DFT results

Formula; Symmetry; Case; Functional; Remark; Result; experimental value
H3PO4; Cm; -; rev-vdW-DF2; -; calculated band gap 5.56 eV; -
Al5Sb3Te3; Pmm2; (001)-plane biaxial strain: +0.5%; PBEsol; -; atomic volume 30.5 Å³/atom; -
YInRu2O7; Imma; -; HSE06; not the ground state; atomic volume 11.5 Å³/atom; -
Ba2Y2Sn2O; I4/mmm; -; WC; -; "power reflection coefficient at 589 nm 46.19 %; refractive index at 589 nm 2.642; extinction coefficient k at 589 nm 2.525; refractive index at 193 nm 0.868; extinction coefficient k at 193 nm 1.622"; -
PbLiSeF; P4/nmm; -; WC; without LO-TO splitting; top zone-centre optical mode 405 1/cm; -
C6H11NSe5; P1; -; rVV10; -; calculated minimum direct energy gap 1.318 eV; -
Cu2In2Te3S; C2; uniaxial strain ∥ [001]: +2.4%, transverse dimensions constant; HSE06; -; "average nearest-neighbor distance ⟨dNN⟩ 2.507 Å; shortest In nearest-neighbour distance 2.547 Å; distance from indium to the furthest atom in its first coordination sphere 2.829 Å"; -
Cr2AgCu; P4/mmm; -; EV93; -; net magnetization 0.00 μB/atom; -
NbCr3Al2C2; P3m1; -; MS-PBEl; -; E_f -0.12 eV/atom; -
FeNO4; C2; -; PBEsol+SOC; -; net magnetization 0.00 μB/atom; -
LaY2Ni4Zn2; C2/m; -; r2SCAN; -; atomic volume 18.1 Å³/atom; -
ZrRuCoGa; P-42m; -; PBEsol; -; "near-Fermi-level density of states (DOS, window half-width ≈ 0.4 eV) 0.381 states/eV per atom; spin polarization near the Fermi level 1.24 %; ΔE vs. F-43m order -2.851 meV/atom"; -
Cs5CuAs2; R-3m; -; HSE06; -; calculated band gap 1.39 eV; -
NbZr2N; Immm; -; PBEsol; -; atomic volume 16.7 Å³/atom; -
MoSn2S2Se4; P3m1; -; OFR2; -; "power reflection coefficient at 589 nm 30.85 %; refractive index at 589 nm 3.349; extinction coefficient k at 589 nm 0.677; refractive index at 193 nm 1.817; extinction coefficient k at 193 nm 2.467"; -
Ga2Al3BAs6; Cm; (010)-plane biaxial strain: -1.2%; r2SCAN; doubtful; hole effective mass mh* harmonically averaged over directions 0.224 mₑ; -
CuAlS2; P42/m; -; PBEsol+D3; -; hole effective mass mh* harmonically averaged over directions 1.090 mₑ; CuAlS2 (I-42d): hole mass 1.1 m_e (single crystal, heavy holes, topmost valence band V1, from exciton translation mass 1.0-1.3, exciton reflectivity analysis)
spinel Ni3Se4; -; -; HSE06; -; E_f -0.33 eV/atom; -
ScWMo4; C2/m; +1% uniaxial strain along [001]; PBEsol; -; "near-Fermi-level density of states (DOS, window half-width ≈ 0.2 eV) 0.668 states/eV per atom; strain energy 1.556 meV/atom; uniaxial tensile stress (negative in compression) 3.102 GPa"; -
FeSnAl; I4mm; with the lattice vectors of FeGaAl; HSE06; -; net magnetization 0.33 μB/atom; -
As4Se5; P2_1/m; -; rev-vdW-DF2; -; hole effective mass mh* harmonically averaged over directions 0.686 mₑ; -
In2Cu2BiSb; P-4m2; at p = 4 GPa; LDA; doubtful: the k-mesh, or the interpolation on it, may be too coarse; near-Fermi-level density of states (DOS, window half-width ≈ 0.2 eV) 0.461 states/eV per atom; -
LaAuCdAs2; P3m1; -; vdW-DF2; -; min. optical phonon freq. at Γ (imag. as negative) 39.10 1/cm; -
stannite Cu2ZnGeSe4; I-42m; -; PBEsol; -; atomic volume 21.5 Å³/atom; volume 21.73 Å³/atom (diffraction)
Ag2MgCl2Br2; Cmmm; -; PBEsol; -; "ρ_calc 4.730 g/cm³; average nearest-neighbor distance ⟨dNN⟩ 2.623 Å; unit-cell parameter a 7.730 Å; unit cell dimension b 11.12 Å; c 3.846 Å; Ag-site bond length averaged over the 6 nearest neighbours 2.754 Å"; -
Mn2Ru5RhGa4; Cm; (010)-plane biaxial strain: +3%; PBEsol; not the ground state; net magnetization 0.43 μB/atom; -
C6H4BrNO2; P1; at p = 2 GPa; rVV10; -; average electron effective mass 3.54 mₑ; -
AgAuSnO2; C2/c; with the lattice vectors of AgAuPbO2; r2SCAN; -; B0 44 GPa; -
Bi2VAsO8; I-4; -; PBEsol; -; "E_onset (α = 10 μm⁻¹) 2.545 eV; power reflection coefficient at 589 nm 24.25 %; refractive index at 589 nm 2.941; extinction coefficient k at 589 nm 0.001; refractive index at 193 nm 2.357; extinction coefficient k at 193 nm 1.838"; -
PtAgF4; C2/m; -; LDA; -; E_f -1.20 eV/atom; -
Au2HgSiSe4; I-42m; -; LDA; -; E_f -0.11 eV/atom; -
Be2CdZnSe4; I-42m; -; r2SCAN; -; calculated minimum direct energy gap 2.510 eV; -